Experiment gives K3Bi (P63/mmc) a volume of 45.17 Å³/atom (diffraction). cubic K$_3$Bi was studied in PBE, where its mean atomic volume equals 41.5 Å3/atom.
Within LDA, a freestanding sheet of stage-2 LiC$_{12}$ (2 layers thick) is found to have an electron work function of 3.56 eV.
The (010) surface of Ga2AlP2As (Imm2) (3.9 Å film) was studied in PBEsol, where its electron affinity χ equals 3.67 eV.
The (11-20) facet of AgGaO$_2$ (P3m1, #156) (6.2-Å-thick slab) was studied in MACE-MPA-0 (machine-learned potential), where its E$_{surf}$ equals 0.10 J/m².
Within HSE06@PBE, the (101) facet of tetragonal GeO$_2$ (4.8-Å-thick slab) is found to have an electron affinity χ of 4.11 eV.
Within PBEsol, oxygen replacing nitrogen (O$_{\mathrm{N}}$) (site 1 of 4) in InAlN$_2$ (Cm, #8) (dopant: O, 12.5%) is found to have a unit-cell edge length a of 12.16 Å, a lattice constant b of 3.295 Å, a c lattice constant of 5.825 Å, an average distance from the dopant site to its 4 nearest neighbors of 2.088 Å and a relative change in mean atomic volume of 1.034 %.
Within PBE, the (11-20) facet of Y$_2$ClF (R3m, #160) (5.5-Å-thick slab) is found to have a mean nearest-neighbor separation of 2.433 Å, a height difference between the highest and lowest nuclei in the film of 4.032 Å and a shortest interatomic distance of 2.133 Å.
Within PET-OMat-S (machine-learned potential), NbMoSn$_2$S$_5$Se$_3$ (Cm, #8) (remark: doubtful: it includes the strain energy of another functional's geometry) is found to have a mixing enthalpy with respect to Cm Nb$_2$Sn$_2$S$_5$Se$_3$ and Cm Mo$_2$Sn$_2$S$_5$Se$_3$ of -2.369 meV/atom.
The (11-20) facet of BeCdSSe (R3m, #160) (5.8-Å-thick slab) was studied in TPSS (remark: doubtful: it includes the strain energy of another functional's geometry), where its E$_{surf}$ equals 0.31 J/m².
The (001) facet of orthorhombic IrSi (6.3-Å-thick slab) was studied in SevenNet-l3i5 (machine-learned potential), where its E$_{surf}$ equals 1.37 J/m².
Sr$_2$ZrPbO$_6$ (Fm-3m, #225) was studied in PBEsol, where its formation energy equals -2.55 eV per atom.
The (11-20) facet of Ga$_3$AlP$_2$As$_2$ (R3m, #160) (3.9-Å-thick slab) was studied in r²SCAN, where its ionization potential (IP) equals 5.74 eV.